Calculated properties

InGaNAs [R3m]
functional: PBEsol
DOS near EF (about ±0.2 eV): 0.327 states/eV per atom

Mg3ZnO4 [#221]
functional: WC
calculated energy band gap: 2.24 eV

cuprite Cu2O
functional: rigid-ion Morse (force field)
average volume per atom: 13.0 A^3/atom
experimental value: volume = 12.97 Å³/atom (diffraction)

Na2Zn3Te4 [P-43m], +0.5% biaxial strain in the (111) plane
functional: MACE-MPA-0 (machine-learned potential)
strain energy per atom: 0.206 meV atom⁻¹
average in-plane stress (tensile positive): 0.211 GPa

Mg2SiO4 [#139]
functional: GW (G0W0@PBE)
calculated minimum direct band gap: 6.495 eV
experimental value: Mg2SiO4 (forsterite, Pnma): band gap = 7.8 eV

RhSb3 [Im-3], -2.4% biaxial strain in the (001) plane
functional: LDA
calculated energy band gap: 0.00 eV

TiGeO4 [#14], -4.5% axial strain in the [100] direction
functional: HSEsol
calculated minimum direct band gap: 3.309 eV

Si2GeN4 [P21/m], +2% uniaxial strain along [100], other dimensions held
functional: LDA
remark: doubtful
conduction-band effective mass: 0.45 m_0

WS3 [P6/mmm], at 4 GPa
functional: PBEsol
volumetric change: -4.725 %

Mn3NiN [#123]
functional: PET-OMat-S (machine-learned potential)
Hill shear modulus: 68.65 GPa
polycrystalline Young's modulus (Hill): 178.4 GPa
stiffness matrix element C11: 279.5 GPa
stiffness matrix element C12: 99.47 GPa
stiffness matrix element C13: 89.55 GPa
stiffness matrix element C33: 225.0 GPa

CdI2-type HfSe2, ε_biax = +3% in the (0001) plane
functional: MACE-MPA-0+D3(BJ) (machine-learned potential)
remark: without LO-TO splitting
ω_max(Γ): 196 cm⁻¹

GeSiO4 [Cmmm]
functional: LDA
remark: without LO-TO splitting
ω_max(Γ): 893 cm⁻¹